Computed values

crystal & symmetry & system & experiment & method & remark & calculated energy band gap [eV] \\
\hline
In2Ga3Al3Sb8 & P3m1 & - & - & GW (G₀W₀@HSE06) & - & 0.92 \\
LaLuO$_3$ & P3m1 & (11$\bar{2}$0) biaxial strain, ε = -0.8% & unstrained LaLuO3 (perovskite, Pnma): optical gap 5.6 eV & HSE06@PBE & - & 5.95 \\
SnWSe$_4$ & P2/m & - & - & hybrid DFT (HSE06) & - & 0.00 \\
MnFe$_3$Se$_4$ & P$\bar{4}$2m & - & - & DFT (r2SCAN) & doubtful: so small a gap may close between the k-points & 0.03 \\
Xe & Im-3m & at 4.5 GPa & Xe (solid, Fm-3m) at ambient pressure: band gap 9.33 eV & r2SCAN+D3(BJ) & - & 6.78 \\
HfRhPb & Pnma & +1.5% strain applied along the [100] axis & - & hybrid DFT (HSE06) & - & 0.00 \\
Mg3S2Se & R3m & - & - & DFT (r2SCAN) & - & 3.50 \\
CrZn & P4/nmm & uudd state & - & DFT (LDA) & - & 0.00 \\
ordered Cd$_{0.5}$Mg$_{0.5}$Se & P3m1 & sheared by +1.2% between the [11$\bar{2}$0] and [1$\bar{1}$00] axes & - & HSE06@PBE & - & 2.06 \\
NaHS & P2$_1$/m & in the NaHSe lattice & - & DFT (LDA) & - & 2.76 \\
Mg$_4$CdHgS$_6$ & P1 & - & - & B3LYP & - & 3.37 \\
As$_2$S$_3$ & P$\bar{1}$ & +1% strain applied along the [010] axis & unstrained As2S3 (amorphous): optical gap 2.41 eV (295 K, Tauc plot) & sX-LDA & - & 2.40 \\
Cu2Au3Ge & Cmmm & - & - & DFT (LDA) & - & 0.00 \\
C2Cl4N3P & Cmcm & at 2 GPa & - & rVV10 & - & 3.31 \\
ordered In$_{0.5}$Al$_{0.5}$P & P3m1 & in the InAlAs$_2$ lattice & In0.5Al0.5P (zincblende random alloy, F-43m): smallest direct gap 2.6 eV (film, low-temperature optical absorption) & DFT (PBEsol) & - & 0.93 \\
Pb$_3$HgTe$_4$ & P4/mmm & at 8 gigapascals & - & hybrid DFT (HSE06) & - & 0.00 \\
Rb$_2$GeBr$_3$Cl$_2$I & P1 & Cm atomic arrangement with 40% mixed pairs & - & PBE0 & - & 2.07 \\
Nb$_2$Co$_7$ & C2/m & at 5 gigapascals & - & DFT (PBEsol) & - & 0.00 \\
Zn$_3$STe$_2$ & P3m1 & +1% strain applied along the [1$\bar{1}$00] axis & - & DFT (PBEsol) & - & 0.22 \\
NiAs-type MgS & - & - & - & hybrid DFT (HSE06) & - & 4.45 \\
Ti$_2$Co$_3$Al & P4/mmm & -2.25% (001) biaxial strain, out-of-plane dimension fixed & - & TM & - & 0.00 \\
Hf3Te2Se & R32 & - & - & M06-SX & - & 0.00 \\
VSeS & R$\bar{3}$m & - & - & DFT (LDA) & - & 0.00 \\
Ba$_3$GeO & Pnma & sheared by +3.6% between the [001] and [100] axes & unstrained Ba3GeO (orthorhombic inverse perovskite, Pnma): band gap 0.58 eV (ceramic, 300 K, diffuse reflectance) & evGW0@PBEsol & - & 0.41 \\